First-principles data

PBEsol run on CsRbMgCrH₆ (space group P3m1, No. 156), spins alternating (0001) planes finished: volume per atom = 16.3 Å³/atom
r²SCAN+SOC run on Ba2ScBiN6 (space group P4/mmm) finished: volume per atom = 16.1 Å³/atom
PBEsol run on RhPd₃Cu₄ (space group I4/mmm, No. 139) finished: volume per atom = 12.9 Å³/atom
mBEEF run on Ba₂IrNiO₆ (space group Fm3̄m, No. 225) finished: volume per atom = 13.2 Å³/atom
SCAN+rVV10 run on titanium monosilicide (space group Cmmm, No. 65) finished: volume per atom = 14.5 Å³/atom
r2SCAN run on L12 TiPt3 (space group Pm-3m) finished: volume per atom = 15.1 Å³/atom [experiment: volume 14.80 Å³/atom (diffraction)]
SevenNet-0 (machine-learned potential) run on Rb₂Au₆SnGe (space group R3m, No. 160) finished: volume per atom = 27.6 Å³/atom
PBEsol run on NbPdSi (space group Pnma, No. 62), +1.2% biaxial strain in the (010) plane finished: volume per atom = 15.0 Å³/atom
r2SCAN run on VFe₃ (space group I4/mmm, No. 139) (remark: doubtful) finished: volume per atom = 12.2 Å³/atom
PBEsol run on IrCo₂AgAl₄ (space group C2/m, No. 12), R-3m order finished: volume per atom = 13.0 Å³/atom
rev-vdW-DF2 run on Bi₃Se₄ (space group R3̄m, No. 166), +2% uniaxial strain along [0001] finished: volume per atom = 29.4 Å³/atom [experiment: unstrained Bi3Se4 (R-3m): volume 29.67 Å³/atom (diffraction)]
r2SCAN run on InAlAsSb (space group P21/m) finished: volume per atom = 24.4 Å³/atom
rVV10 run on 1T-titanium ditelluride finished: volume per atom = 28.1 Å³/atom [experiment: volume 26.76 Å³/atom (diffraction)]
PBEsol run on PbBPO5 (space group P3221) finished: volume per atom = 11.9 Å³/atom [experiment: volume 11.55 Å³/atom (diffraction)]
PET-MAD-S 1.6+D3(BJ) (machine-learned potential) run on C2Cl4N3P (space group Cmcm) finished: volume per atom = 19.3 Å³/atom
PET-OMat-S (machine-learned potential) run on In₂Au₂Sn₃ (space group I4/mmm, No. 139) finished: volume per atom = 24.7 Å³/atom
PBEsol run on Cr₆N (space group P3̄1m, No. 162) finished: volume per atom = 10.5 Å³/atom
PET-MAD-S 1.6 (machine-learned potential) run on B3 magnesium telluride, +1% biaxial strain in the (110) plane finished: volume per atom = 34.1 Å³/atom [experiment: unstrained MgTe (P63mc): volume 33.00 Å³/atom (diffraction)]
MACE-MPA-0 (machine-learned potential) run on Cd₆S₂Se₃Te (space group Cm, No. 8) finished: volume per atom = 30.0 Å³/atom
PBEsol run on wolframite-type magnesium tungstate finished: volume per atom = 11.0 Å³/atom [experiment: volume 11.00 Å³/atom (diffraction)]
PET-OMat-S (machine-learned potential) run on Ag₄In₄Se₅S₃ (space group P1, No. 1), -1% biaxial strain in the (001) plane finished: volume per atom = 27.3 Å³/atom
r2SCAN run on UAu₂B₂C (space group I4/mmm, No. 139) finished: volume per atom = 14.0 Å³/atom
PBEsol run on FeCoSi (space group Pnma, No. 62), at 5 GPa finished: volume per atom = 10.1 Å³/atom
WC run on rock-salt CsH (space group Fm-3m) finished: volume per atom = 30.8 Å³/atom [experiment: volume 32.40 Å³/atom (diffraction)]
r2SCAN run on potassium hexachlorocadmate (space group R3̄c, No. 167) finished: volume per atom = 28.6 Å³/atom [experiment: volume 27.64 Å³/atom (diffraction)]
r2SCAN run on ZrCrSi₄C₆ (space group Pmm2, No. 25) finished: volume per atom = 11.4 Å³/atom
PBEsol run on Cd5ZnS3Se3 (space group P3m1), -2.25% biaxial strain in the (10-10) plane finished: volume per atom = 25.0 Å³/atom
OFR2 run on L10 PtCo (space group P4/mmm) (remark: not the ground state) finished: volume per atom = 13.0 Å³/atom [experiment: volume 13.34 Å³/atom (diffraction)]
PBEsol run on Au₆ZnGa (space group Pmmm, No. 47) finished: volume per atom = 16.4 Å³/atom
PBEsol run on Ca₄Sn₂S₃O₅ (space group Pm, No. 6), -0.5% biaxial strain in the (001) plane finished: volume per atom = 17.1 Å³/atom
r²SCAN+D3(BJ)+SOC run on C₇H₈Se (space group P2₁, No. 4), at 2 GPa finished: volume per atom = 9.2 Å³/atom
HSE06 run on Sc₄Sb₂PTe (space group P4/mmm, No. 123) finished: volume per atom = 23.6 Å³/atom